Q: What does r2SCAN give for ordered Ga0.5Al0.5As0.5Sb0.5 in R3m?
A: The volume is 25.8 Å³ per atom.

Q: What does PBEsol give for CdZnS2 in P63mc (+1% biaxial strain in the (10-10) plane)?
A: The volume is 22.1 Å³ per atom.

Q: What does MACE-MPA-0 (machine-learned potential) give for Rb4FeSbCl12 in P4/mmm (-3% biaxial strain in the (001) plane, other dimensions held)?
A: The energy relative to the unstrained cell is 4.440 meV/atom and the mean in-plane stress, positive in tension is -0.722 GPa.

Task: estimate the PBE result for Pd6SiGe2 in P3 (+2.4% biaxial strain in the (0001) plane) (remark: doubtful).
Answer: energy relative to the unstrained cell 3.547 meV/atom

Q: What does PBE0@PBE give for ordered Ge0.25Si0.75O2 in Cmmm (+1.6% equibiaxial strain in (001))?
A: The calculated smallest direct gap is 6.491 eV.

Q: What does HSE06 give for an atomically thin sheet of ordered W0.5Mo0.5S0.5Te1.5?
A: The calculated smallest direct gap is 1.758 eV.

Task: estimate the PBE result for VMoCo2Si2 in P-4m2 (remark: doubtful).
Answer: density of states within about 0.2 eV of the Fermi level 0.962 states/eV per atom

Q: What does PBEsol give for Sr2ZnTeO6 in C2/m (+1.5% equibiaxial strain in (001))?
A: The longest distance from Sr to its first shell of neighbours is 2.636 Å and the strain normal to the (001) plane is -1.109 %.

Task: estimate the r2SCAN result for Al3AsSb2 in P3m1.
Answer: hole mass (harmonic mean over directions) 0.219 m_e

Task: estimate the PET-OMat-S (machine-learned potential) result for CoGa2 in P4/mmm.
Answer: volume 14.6 Å³ per atom

Task: estimate the GFN1-xTB (tight binding) result for InBGaAl2P5 in R3m (remark: without LO-TO splitting).
Answer: highest zone-center phonon frequency 647 cm⁻¹

Q: What does PBEsol give for Hg3STe2 in P3m1?
A: The formation energy is -0.15 eV per atom.

Task: estimate the PBE result for InGaO3 in R-3 (+2% biaxial strain in the (0001) plane, other dimensions held).
Answer: mean distance to the nearest neighbour 2.041 Å, shortest distance from O to its first shell of neighbours 2.011 Å and longest distance from O to its first shell of neighbours 2.331 Å

Q: What does LDA give for InBAs2 in P-4m2 (+4.5% equibiaxial strain in (001))?
A: The volume is 20.7 Å³ per atom.

Q: What does LDA give for ordered NiP0.5As0.5 in P-6m2 (+1% equibiaxial strain in (0001))?
A: The lowest optical phonon at the zone centre (negative if imaginary) is 104.5 cm⁻¹.

Task: estimate the PBE result for a sheet of MoZrTaS6 (on the lattice of MoZrTaSe6).
Answer: mean distance to the nearest neighbour 2.489 Å, height between the outermost atoms 2.933 Å and mean distance from the S site to its 3 nearest neighbours 2.514 Å

Q: What does PBEsol give for an atomically thin sheet of HfNBr?
A: The ionization potential is 6.08 eV.

Q: What does PBEsol give for Si11C in Pm (-1% equibiaxial strain in (001))?
A: The density of states within about 0.4 eV of the Fermi level is 0.077 states/eV per atom.

Q: What does HSE06@PBE give for YF3 in Pnma?
A: The calculated smallest direct gap is 10.04 eV.

Task: estimate the PBEsol result for ScAlO3 in Cm (-1.6% uniaxial strain along [100]).
Answer: volume 10.6 Å³ per atom
Experiment gives unstrained ScAlO3 (Pnma) a volume of 9.30 Å³/atom (283 K, diffraction).

Task: estimate the GLLB-SC result for Sr2TiSnO6 in I4/m (-4.5% biaxial strain in the (100) plane) (remark: doubtful).
Answer: hole mass (harmonic mean over directions) 1.389 m_e

Q: What does PBEsol give for Ni2NCl in P-4m2?
A: The density is 5.573 g/cm³, the mean distance to the nearest neighbour is 1.959 Å, the lattice constant a is 2.924 Å, the lattice constant c is 5.813 Å and the mean distance from the Ni site to its 2 nearest neighbours is 1.844 Å.

Task: estimate the GW (G₀W₀@PBE) result for NaLi5As2 in P3m1.
Answer: calculated smallest direct gap 2.048 eV

Q: What does HSE06@PBE give for α-Sn2P2O7 (-0.5% equibiaxial strain in (001))?
A: The calculated smallest direct gap is 4.307 eV.